{"compound": "Zr3C2O", "space_group": "C2/m", "system": "(010) surface plane, 9.8 Å thin film", "method": "BEEF-vdW", "remark": "doubtful: it includes the strain energy of another functional's geometry", "E_surf [J m-2]": 2.3}
{"compound": "Sc4PdIn3", "space_group": "P4/mmm", "system": "W_Sc (12-fold site), 6.25% W doping", "method": "DFT (r2SCAN)", "cell parameter a [Å]": 3.258, "c [Å]": 15.77, "average distance from the dopant site to its 12 nearest neighbors [Å]": 3.092, "atomic volume change ΔΩ/Ω0 [%]": -1.607}
{"compound": "SnGe3Se3Te", "space_group": "R3m", "system": "Ga_Sn, substituted fraction x = 1/4", "method": "DFT (PBEsol)", "substitutional energy [eV]": 0.2}
{"compound": "Ca4Pd2N", "space_group": "I4/mmm", "system": "(100) surface plane, 11.7 Å thin film", "method": "DFT (r2SCAN)", "work function φ [eV]": 2.7}
{"compound": "TiCoSi", "space_group": "P-62m", "method": "SCAN", "remark": "doubtful: the average over energy may be far from the value at the Fermi level itself, and can even change the other way", "density of states N(E) averaged over approximately EF ± 0.4 eV [states/eV per atom]": 0.621}
{"compound": "Co2IrNi3GeSi5", "space_group": "Pmm2", "method": "DFT-LDA", "remark": "doubtful: it includes the strain energy of another functional's geometry", "ΔEf [eV per atom]": -0.4}
{"compound": "HfMoAs", "space_group": "P-62m", "method": "PET-OMat-S (machine-learned potential)", "ΔEf [eV per atom]": -0.7}
{"compound": "Pd5Au2Cu", "space_group": "I4/mmm", "method": "DFT (PBEsol)", "ΔEf [eV per atom]": -0.1}
{"compound": "Y2CoMnO6", "space_group": "P21/c", "system": "(010) surface, 11.1 Å film", "method": "hybrid DFT (HSE06)", "valence band maximum below the vacuum level [eV]": 6.2}
{"compound": "Heusler Co2MnGa", "space_group": "Fm-3m", "method": "optB88-vdW", "density of states N(E) averaged over approximately EF ± 0.4 eV [states/eV per atom]": 0.716, "spin polarisation near the Fermi level [%]": 59.14, "maximum spin magnetic moment on a single atom [μB]": 2.669, "lab value": "ordered moment = 3 μB (L21, for Mn)"}
{"compound": "Nb5Si4", "space_group": "P63/mcm", "system": "neutral B_i, niobium-rich, 36 atoms/cell", "method": "DFT (PBEsol)", "formation energy E_f [eV]": 2.0}
{"compound": "Ag2SeO4 (silver selenate)", "space_group": "Fddd", "method": "DFT (r2SCAN)", "volume per atom [Å³ per atom]": 15, "lab value": "volume = 14.60 Å³/atom (diffraction)"}
{"compound": "Hf4Co7Ge6", "space_group": "Im-3m", "system": "In_Hf, substituted fraction x = 1/8", "method": "optB88-vdW", "remark": "doubtful: it includes the strain energy of another functional's geometry", "substitutional energy [eV]": 2.6}
{"compound": "HfSnGe2O8", "space_group": "Cmmm", "system": "S_O (next to 2 Ge and 1 Hf), substituted fraction x = 1/32", "method": "hybrid DFT (HSE06)", "cell parameter a [Å]": 6.454, "b [Å]": 6.721, "c [Å]": 6.123, "average distance from the dopant site to its 3 nearest neighbors [Å]": 2.281, "atomic volume change ΔΩ/Ω0 [%]": 2.657}
{"compound": "BaAuSn", "system": "thin film exposing the (11-20) face, ≈12 Å thick, Sn → Pb substitution at the outermost Sn sites", "method": "DFT (PBEsol)", "work function φ [eV]": 3.5}
{"compound": "Ru2Pt3", "space_group": "R-3m", "method": "DFT (PBEsol)", "bulk modulus B [GPa]": 305}
{"compound": "NbW3S6Se2", "space_group": "Imm2", "system": "Bi substituting for Se, 1 in 4", "method": "GFN1-xTB (tight binding)", "density of states N(E) averaged over approximately EF ± 0.4 eV [states/eV per atom]": 0.483}
{"compound": "CaAg2ZnF8", "space_group": "C2/m", "method": "DFT (PBEsol)", "volume per atom [Å³ per atom]": 14}
{"compound": "Na2LiRhH6", "space_group": "Fm-3m", "system": "Mg_Li, substituted fraction x = 1/4", "method": "MACE-MPA-0 (machine-learned potential)", "substitutional energy [eV]": 0.8}
{"compound": "CaAu2In", "space_group": "P63/mmc", "system": "(10-10) surface plane, 4.1 Å thin film", "method": "optB88-vdW", "remark": "doubtful", "work function φ [eV]": 3.9}
{"compound": "Zr2ZnAl", "space_group": "I4/mmm", "system": "(100) surface plane, 10.7 Å thin film", "method": "PBEsol+SOC", "density of states N(E) averaged over approximately EF ± 0.2 eV [states/eV per atom]": 1.004}
{"compound": "Ag7Te3Se", "space_group": "Cm", "method": "DFT-LDA", "density of states N(E) averaged over approximately EF ± 0.4 eV [states/eV per atom]": 0.345}
{"compound": "Sr2InSn", "space_group": "P21/m", "system": "La substituting for Sr (next to 4 In and 3 Sn), 1 in 16", "method": "hybrid DFT (HSE06)", "density of states N(E) averaged over approximately EF ± 0.4 eV [states/eV per atom]": 0.402}
{"compound": "YAgS2", "space_group": "P2/m", "method": "HISS", "calculated max. energy gap near EF [eV]": 3.281, "calculated energy gap between occupied and unoccupied states [eV]": 3.281}
{"compound": "Cs2ScCoBr6", "space_group": "P-3m1", "system": "(10-10) surface plane, 13.1 Å thin film", "method": "DFT (PBEsol)", "maximum spin magnetic moment on a single atom [μB]": 1.856}
{"compound": "Zr2Cu2Ga3", "space_group": "P21/m", "system": "neutral Cu_Ga (3-fold site), 28-atom supercell, elemental reference states", "method": "PET-OMAD-S (machine-learned potential)", "formation energy E_f [eV]": 1.1}
{"compound": "Ge3Si8C", "space_group": "Cm", "system": "neutral Ge vacancy (next to 2 Ge and 2 Si), 36-atom cell, from the pure elements", "method": "DFT (r2SCAN)", "formation energy E_f [eV]": 1.8}
{"compound": "Mg3Zn5O8", "space_group": "Pm", "method": "DFT (r2SCAN)", "remark": "doubtful: it includes the strain energy of another functional's geometry", "ΔE_mix vs. R3m ZnO and R3m MgO [meV atom⁻¹]": -6.703}
{"compound": "B2PSb", "space_group": "R3m", "system": "neutral V_Sb (site 1 of 2), 32-atom supercell", "method": "r2SCAN+D3(BJ)", "total spin moment per cell [μB]": 1, "maximum spin magnetic moment on a single atom [μB]": 0.360}
{"compound": "Ti2AgAl3", "space_group": "Cmmm", "system": "(010) surface plane, 18.6 Å thin film", "method": "r2SCAN+SOC", "density of states N(E) averaged over approximately EF ± 0.2 eV [states/eV per atom]": 0.586}
{"compound": "AgAlSiSe4", "space_group": "I-4", "method": "DFT (PBEsol)", "calculated max. energy gap near EF [eV]": 1.837, "calculated energy gap between occupied and unoccupied states [eV]": 1.837}
{"compound": "Y3Fe2B2N3", "space_group": "I4/mmm", "system": "(100) surface plane, 3.4 Å thin film", "method": "DFT (PBEsol)", "density of states N(E) averaged over approximately EF ± 0.2 eV [states/eV per atom]": 0.492, "maximum spin magnetic moment on a single atom [μB]": 2.011}